First-principles data

formula; space group; system; theory; calculated smallest direct gap [eV]; experimental value
Ca2LaTaO6; R-3; -1.6% biaxial strain in the (0001) plane; PBE0; 6.592; -
Mg3CdSe4; P-4m2, #115; -; SG4; 1.881; -
Rb2YSbTe4; P2/m, #10; -; optB86b-vdW; 1.295; -
In2CdF4; I4/mmm; +3.6% biaxial strain in the (001) plane; DFT-HSE06; 1.864; -
tin(II) sulfide; Cmc2_1, #36; pressure: 1 GPa; PBE0; 2.059; SnS (orthorhombic puckered-layer (Pmcn), Pnma) at ambient pressure: smallest direct gap 1.28 eV (300 K, polarized reflection/transmission)
CdZnS2; P-4m2, #115; -; GW (G0W0 from HSE06); 2.969; -
calcium monotelluride; P6_3/mmc, #194; -; HISS; 3.305; -
Na2RbRhCl6; R3; -; DD-r2SCANH; 5.569; -